Simulation summary

In experiments on HfGeO4 (I41/a), the volume is 10.34 Å³/atom (diffraction).
Task: estimate the SevenNet-0 (machine-learned potential) result for hafnium germanate (HfGeO4) in I4_1/a.
Answer: mean atomic volume 10.5 A^3/atom

Q: What does PBE give for ordered Sc0.25In0.5Al0.25N in Cm?
A: The formation energy from the elements is -0.65 eV/atom.